{"compound": "orthorhombic TcReTi", "space_group": "Cmcm, no. 63", "system": "wavelength: 633, thickness: 10", "method": "DFT (PBEsol)", "colour coordinate b*": -1, "CIELAB chroma": 2, "solar absorptance α_s (flat surface) [%]": 38, "daylight transmittance at a film thickness of 10 nm [%]": 11, "hyperbolic window width ΔE [eV]": 0.00, "difference in reflectivity between polarization directions at a wavelength of 633 nm [points]": 1}
{"compound": "monoclinic ZrCuLiS3", "space_group": "P21/m, no. 11", "method": "r2SCAN+rVV10", "ΔE_f [eV per atom]": -1.40}
{"compound": "AlB2-type niobium diboride", "method": "DFT (PBEsol)", "phonon contribution to the resistivity at room temperature along the best-conducting axis [micro-ohm cm]": 8.37, "resistivity anisotropy ρ_max/ρ_min": 1.03, "ρ(300 K) for 8 nm × 8 nm wire [micro-ohm cm]": 15.7}
{"compound": "orthorhombic potassium monophosphide", "space_group": "P212121, no. 19", "method": "r2SCAN+rVV10", "ΔE_f [eV per atom]": -0.56}
{"compound": "trigonal CsGeBrCl2", "space_group": "P31, no. 144", "method": "r2SCAN+rVV10", "total magnetic moment per atom [μB per atom]": 0.00}
{"compound": "trigonal GeMoAsTe2", "space_group": "P-3m1, no. 164", "method": "rev-vdW-DF2", "atomic volume [A^3/atom]": 25.0}
{"compound": "orthorhombic PbRb2F4", "space_group": "Pnma, no. 62", "method": "r2SCAN meta-GGA", "total magnetic moment per atom [μB per atom]": 0.00}
{"compound": "cubic La4Ge3", "space_group": "I-43d, no. 220", "method": "DFT (PBEsol)", "mean linear thermal expansion coefficient at room temperature (full QHA, PBEsol) [×10⁻⁶ K⁻¹]": 10.7, "magnitude ratio of negative to positive mode contributions to the CTE at room temperature (PBEsol) [%]": 0.0}
{"compound": "RbNa3Mg4F12", "space_group": "Cmcm", "method": "DFT (PBEsol)", "total magnetic moment per atom [μB per atom]": 0.00}
{"compound": "tetragonal silver iodide", "space_group": "P4/nmm, no. 129", "method": "strained cells' levels (r2SCAN, without spin-orbit coupling)", "hole deformation potential [eV]": 3.3}
{"compound": "CsSbAsF7", "space_group": "Cm", "method": "r2SCAN meta-GGA", "theoretical band-gap energy [eV]": 5.04}
{"compound": "B1 lead telluride", "lab value": "volume 33.73 Å³/atom (diffraction)", "method": "r2SCAN+rVV10", "atomic volume [A^3/atom]": 34.2}